GGA-PBE gives hexagonal Co$_{4}$Mo$_{3}$W in #187 a density of 11.04 g/cm³, a mean distance to the nearest neighbour of 2.619 Å, a lattice constant a of 2.702 Å, a lattice constant c of 16.84 Å and a mean distance from the Co site to its 12 nearest neighbours of 2.661 Å.
GGA-PBEsol gives rhombohedral Al$_{2}$InScO$_{6}$ in #155 (R32 ordered phase, 0% dissimilar pairs) a density of 4.984 g/cm³, a mean distance to the nearest neighbour of 1.964 Å, a lattice constant a of 5.127 Å and a lattice constant c of 27.20 Å.
PBE+D3(BJ) predicts that hexagonal AuSe in #194 has a density of 10.98 g/cm³, a mean distance to the nearest neighbour of 2.766 Å, a lattice constant a of 4.089 Å, a lattice constant c of 5.764 Å and a shortest distance from Au to another atom of 2.766 Å. Experimentally, it has a = 4.12, c = 5.39 Å (diffraction).
GGA-PBE predicts that tetragonal TiHfPb$_{2}$O$_{6}$ in #99 has a density of 8.747 g/cm³, a mean distance to the nearest neighbour of 2.058 Å, a lattice constant a of 5.695 Å, a lattice constant c of 4.312 Å and a shortest distance from Pb to another atom of 2.544 Å.
GGA-PBEsol gives tetragonal GaInN$_{2}$ in #115 a density of 6.644 g/cm³, a mean distance to the nearest neighbour of 2.014 Å, a lattice constant a of 3.335 Å, a lattice constant c of 4.777 Å and a mean distance from the N site to its 4 nearest neighbours of 2.054 Å.
GGA-PBEsol predicts that trigonal Ta$_{2}$ZrN$_{3}$ in #164 has a density of 12.62 g/cm³, a mean distance to the nearest neighbour of 2.196 Å, a lattice constant a of 3.131 Å, a lattice constant c of 7.669 Å and a mean distance from the Ta site to its 6 nearest neighbours of 2.186 Å.
GGA-PBE predicts that Mg3Cd4S2Se5 in R3m has a density of 4.242 g/cm³, a mean distance to the nearest neighbour of 2.586 Å, a lattice constant a of 4.264 Å, a lattice constant c of 73.19 Å and a mean distance from the Cd site to its 4 nearest neighbours of 2.642 Å.
r2SCAN+D3(BJ) gives Sb8Se3Te in P3m1 a density of 6.430 g/cm³, a mean distance to the nearest neighbour of 2.896 Å, a lattice constant a of 4.145 Å, a lattice constant c of 23.24 Å and a mean distance from the Sb site to its 6 nearest neighbours of 3.072 Å.
GGA-PBEsol gives orthorhombic Zn$_{3}$Pt$_{3}$As$_{2}$ in #25 a density of 12.59 g/cm³, a mean distance to the nearest neighbour of 2.601 Å, a lattice constant a of 4.730 Å, a lattice constant b of 5.801 Å, a lattice constant c of 4.475 Å and a mean distance from the As site to its 12 nearest neighbours of 2.806 Å.
GGA-PBE predicts that monoclinic Al$_{2}$GaN$_{3}$ in #8 (Cm ordered phase, 44% dissimilar pairs) has a density of 4.164 g/cm³, a mean distance to the nearest neighbour of 1.912 Å, a lattice constant a of 11.58 Å, a lattice constant b of 3.158 Å, a lattice constant c of 7.477 Å and a β of the conventional cell of 104.8 °.
LDA gives tetragonal GaTiLa$_{2}$O$_{6}$ in #123 a density of 7.104 g/cm³, a mean distance to the nearest neighbour of 2.079 Å, a lattice constant a of 3.854 Å, a lattice constant c of 7.731 Å and a mean distance from the Ga site to its 6 nearest neighbours of 1.923 Å.
GGA-PBEsol predicts that cubic Hf$_{4}$C$_{3}$N in #221 has a density of 13.19 g/cm³, a mean distance to the nearest neighbour of 2.291 Å, a lattice constant a of 4.582 Å and a mean distance from the Hf site to its 6 nearest neighbours of 2.291 Å.